With HISS, we obtain for Sc₆GeS₅ (No. 12) an electronic density of states near the Fermi level (within about 0.4 eV) of 0.340 states/eV per atom.

With PET-OMat-S (machine-learned potential), we obtain for Bi₂MgBa₂ (No. 72) a compression modulus of 27 GPa.

With HSE, we obtain for a neutral Zr vacancy (next to 4 N and 2 O) in Zr5N5O2 (C2/m) (36-atom cell, from the pure elements) (remark: doubtful: it includes the strain energy of another functional's geometry) a defect formation energy of 7.5 eV.

Calculations on a slab model of the (100) surface of SnInPd₂Sr (about 9 Å thick (on the ordered crystal's own axes), with Si for the outermost Sn) with HSEsol yield a calculated bandgap energy of 0.0 eV.

Calculations on a neutral Ti_Nb center (site 3 of 3) in Nb₃TiC₂Sn₂ (No. 156) (32-atom cell, from the pure elements) with PET-MAD-S 1.6 (machine-learned potential) yield a defect formation energy of -0.6 eV.

Calculations on the (101) surface of ZnAl2Se4 (I-42m) (4.9 Å film) with HSE yield an ionization potential of 6.8 eV.

With DFT-LDA, we obtain for ordered Sr₀.₅Ca₀.₅O (1 1 0) (No. 123) (12.4 Å film) (remark: doubtful: it includes the strain energy of another functional's geometry) a γ_surf of 0.8 J/m2.

Calculations on Ru substituting for Co (9-fold site) in Co5Sn7 (I4mm) (1 in 15) with SevenNet-l3i5 (machine-learned potential) yield a substitution energy E_sub of -0.2 eV.

Calculations on Y substituting for Sc in Sc2Pd8Te (P4/mmm) (1 in 6) with r²SCAN yield a substitution energy E_sub of 0.1 eV.

In the lab, PbZrO3 (Pbam) shows a volume of 14.25 Å³/atom (300 K, diffraction). Calculations on rhombohedral lead zirconate (No. 161) with r²SCAN yield a cell volume per atom of 15 Å³/atom.

Calculations on a neutral Au interstitial in LaYAuZn (P4mm) (32-atom cell) with vdW-DF2 yield an electronic density of states near the Fermi level (within about 0.4 eV) of 0.871 states/eV per atom.

With r²SCAN, we obtain for a neutral Ta-on-Nb antisite in Ta4NbMo3 (Pmmm) (32-atom cell) a mean outward relaxation of the nearest neighbours around the defect of 0.007 Å and a maximum change in position of a host atom of 0.025 Å.

Calculations on the (100) surface of AuAsO4 (I-4) (9.0 Å film) with TASK yield an ionization potential of 8.2 eV.

Calculations on a neutral V_Al center (next to 4 Al, 6 Co and 4 Cu) in Al₂CuCo₃ (No. 99) (24-atom cell, from the pure elements) with PET-OMat-S (machine-learned potential) yield a defect formation energy of 2.3 eV.

With GGA-PBEsol, we obtain for Cu₄Co₂Ni₅ (No. 8) an electronic density of states near the Fermi level (within about 0.4 eV) of 1.132 states/eV per atom, a spin polarisation near the Fermi level of -62.36 %, a highest spin moment of any atom of 1.718 μ_B and a ΔH_mix relative to Ni₅Cu₆ (C2/m) and Ni₅Co₆ (C2/m) of 53.67 meV per atom.

Measurements on SiC (hexagonal (listed as wurtzite), P63mc) find a work function of 4.4 eV. Calculations on silicon carbide (0 1 0) (No. 38) (15.7 Å film) with r²SCAN yield a work function φ of 4.3 eV.

Calculations on the (110) surface of Fe4RhPd4 (I4/mmm) (11.2 Å film) with HSE yield a work function φ of 4.2 eV.

With GGA-PBEsol, we obtain for the (010) surface of Au7Ag5 (C2/m) (4.3 Å film) a work function φ of 5.1 eV.

Calculations on a Pt_Ni center in Sn₂Ni₄Ca (No. 140) (1 in 16) with GGA-PBEsol yield a substitution energy E_sub of -0.5 eV.

Calculations on the (11-20) surface of Mg3La2Zn3 (R3m) (10.0 Å film) with HSE yield a work function φ of 3.4 eV.

With r²SCAN, we obtain for a Cd_Au center (site 2 of 3) in Ga₃CuAu₄La₂ (No. 115) (1 in 16) (remark: doubtful: it includes the strain energy of another functional's geometry) a substitution energy E_sub of 0.6 eV.

Calculations on InPt₂Sc₃ (1 0 1) (No. 123) (6.3 Å film) with r²SCAN yield a γ_surf of 1.5 J/m2.

Calculations on a Sb_Si center in A15 trimolybdenum silicide (No. 223) (1 in 8) with GGA-PBEsol yield a substitution energy E_sub of 1.9 eV.

With r²SCAN, we obtain for BiLuYSbO₈ (No. 5) a compression modulus of 153 GPa.